At the GFN1-xTB (tight binding) level, delta′-Ti2N (I41/amd) (+2% biaxial strain in the (001) plane, other dimensions held) shows an energy relative to the unstrained cell of 13.65 meV/atom and a mean in-plane stress, positive in tension of 7.880 GPa.
At the PBE+U level, magnesium manganese oxide (Mg4Mn6O13) (I-43m) shows a magnetic moment of 1.04 μB/atom.
According to BLYP, L12 Ni3Ge (remark: doubtful) has a density of states within about 0.2 eV of the Fermi level of 0.491 states/eV per atom.
At the PBE+D3 level, gallium antimonide (GaSb) (uniaxial strain ∥ [001]: +0.8%) (remark: without LO-TO splitting) shows a highest zone-center phonon of 214 cm-1. Experiment gives GaSb (F-43m) a highest zone-centre phonon of 226 cm⁻¹ (by Raman scattering, on a bulk sample).